Calculated properties

[SevenNet-0 (machine-learned potential)] ordered Mg0.5Cd0.5S (space group P4/mmm) (remark: without LO-TO splitting): highest optical phonon frequency at Γ = 228 cm^-1
[PBEsol] RuTi2Zn (space group P4/mmm), uniaxial strain ε = +2% along [001]: calculated bandgap = 0.0 eV
[SevenNet-0 (machine-learned potential)] As2LuTa (space group P6_3/mmc): elastic stiffness constant C44 = 55.32 GPa, Poisson's ratio (Voigt–Reuss–Hill average) = 0.377, aggregate compressional wave velocity V_P = 3.858 km/s, speed of sound (shear waves, polycrystal) = 1.716 km/s, elastic-constant Debye temperature T_D = 211.9 K
[r2SCAN+SOC] AgAl7La2 (space group P-4m2) (remark: doubtful: it includes the strain energy of another functional's geometry): E_f = -0.4 eV/atom
[r2SCAN] Be2HgSSe2 (space group Cmc2_1): harmonic mean of the directional hole effective masses = 0.444 m0
[SevenNet-0 (machine-learned potential)] SrRhSi (space group P4/nmm) (remark: doubtful: it relaxed to a cell whose proportions differ from the given one's by over 8%): elastic stiffness constant C44 = 21.74 GPa, Poisson's ratio (Voigt–Reuss–Hill average) = 0.282, aggregate compressional wave velocity V_P = 3.565 km/s, speed of sound (shear waves, polycrystal) = 1.963 km/s, elastic-constant Debye temperature T_D = 229.7 K
[r2SCAN] ordered Sn0.5Ge0.5Se2 (space group C2), uniaxial strain ε = -2% along [100]: volume = 30 A^3/atom
[PBEsol] In2Sc3Ti3 (space group Amm2): magnetic moment per atom = 0.2 μ_B/atom
[LDA] tetragonal OPd (space group P4_2/mmc), uniaxial strain ε = +3% along [001]: ΔE vs. the undeformed cell = 6.366 meV atom⁻¹, σ_uniaxial (tensile > 0) = 5.753 GPa
[HSE06] Ti2Rh (space group I4/mmm), -2% uniaxial strain along [001]: near-Fermi-level density of states (DOS, window half-width ≈ 0.2 eV) = 0.310 states/eV per atom, average Fermi velocity = 5.477 10⁵ m/s, ΔE vs. the undeformed cell = 3.702 meV atom⁻¹, σ_uniaxial (tensile > 0) = -4.103 GPa
[GFN1-xTB (tight binding)] C5Si4Ti (space group I-4), +2.4% isotropic strain within the (001) plane: volume = 12 A^3/atom
[r2SCAN] SSeSi (space group C2/m), -4.5% biaxial strain parallel to (001), zero out-of-plane strain: calculated minimum vertical band gap = 2.945 eV
[PET-OMat-S (machine-learned potential)] Al4C2SSe (space group I-4): min. optical phonon freq. at Γ (imag. as negative) = 161.8 cm^-1
[r2SCAN] RuSn (space group P6_3/mmc): near-Fermi-level density of states (DOS, window half-width ≈ 0.2 eV) = 0.695 states/eV per atom, average Fermi velocity = 5.202 10⁵ m/s
[PBEsol] H2RbSi (space group C2), +2% biaxial strain parallel to (100), zero out-of-plane strain (remark: without LO-TO splitting): highest optical phonon frequency at Γ = 1870 cm^-1
[PBEsol] AlCNSi (space group P3m1), -1.2% isotropic strain within the (0001) plane (remark: without LO-TO splitting): highest optical phonon frequency at Γ = 818 cm^-1
[r2SCAN] Nd2CuO4-type La2O4Pd, in the unit cell of La2CuO4: min. optical phonon freq. at Γ (imag. as negative) = -113.0 cm^-1
[r2SCAN+D4] AlK3P2 (space group Ibam), +2.4% isotropic strain within the (001) plane: volume = 30 A^3/atom; vs expt.: unstrained AlK3P2 (P-1): volume = 29.67 Å³/atom (diffraction)
[HSE06+D3(BJ)] In6S2Se2Te5 (space group C2/m): calculated bandgap = 0.0 eV
[LDA] AuRh3 (space group P-6m2), in the unit cell of IrRh3: calculated bandgap = 0.0 eV
[SevenNet-0+D3(BJ) (machine-learned potential)] GeO2 (space group I4/m): volume = 12 A^3/atom; vs expt.: GeO2 (P42/mnm): volume = 9.23 Å³/atom (diffraction)
[HSE06] chalcostibite CuS2Sb, uniaxial strain ε = -0.8% along [010]: a-axis length = 6.073 angstrom, b = 3.776 angstrom, lattice constant c = 14.63 angstrom, mass density = 4.937 g/cm^3, average nearest-neighbor distance = 2.348 angstrom, shortest bond length from Cu to its first coordination sphere = 2.317 angstrom; vs expt.: CuS2Sb (Pnma): a = 6.018, b = 3.796, c = 14.495 Å (diffraction, on the paper's own axes); unstrained CuS2Sb (chalcostibite, Pnma): density = 4.959 g/cm³ (natural mineral, specific gravity)
[PBEsol] NZnZr2 (space group R-3m): electrical resistivity at 300 K = 43 μΩ-cm
[HSE06] Zr2Si (space group I4/mcm), -1.6% biaxial strain in the (001) plane (remark: without LO-TO splitting): highest optical phonon frequency at Γ = 358 cm^-1
[PBEsol] AlAs3Ga4N2 (space group R3m), -0.5% isotropic strain within the (0001) plane: min. optical phonon freq. at Γ (imag. as negative) = 45.32 cm^-1
[sX-LDA] AuBaInZn (space group R3m): calculated bandgap = 0.0 eV
[PET-MAD-S 1.6 (machine-learned potential)] InGa2P2As (space group I-4m2), at 1 GPa (remark: without LO-TO splitting): highest optical phonon frequency at Γ = 349 cm^-1
[HSE06+D3] ordered Ga0.5Al0.5Se (space group P-6m2): min. optical phonon freq. at Γ (imag. as negative) = 11.69 cm^-1
[HSE06] Al2SiSe (space group I-42d): calculated minimum vertical band gap = 1.995 eV
[PBEsol] Ag2AlY3 (space group P-3m1): near-Fermi-level density of states (DOS, window half-width ≈ 0.2 eV) = 0.768 states/eV per atom, G_Hill = 27.75 GPa, E_Hill = 73.87 GPa, elastic stiffness constant C11 = 112.0 GPa, elastic stiffness constant C12 = 61.12 GPa, elastic stiffness constant C13 = 45.20 GPa
[WC] A15 Zr3Au (space group Pm-3n): near-Fermi-level density of states (DOS, window half-width ≈ 0.2 eV) = 1.072 states/eV per atom
[r2SCAN] Lu2MgO4 (space group Fd-3m): harmonic mean of the directional hole effective masses = 1.214 m0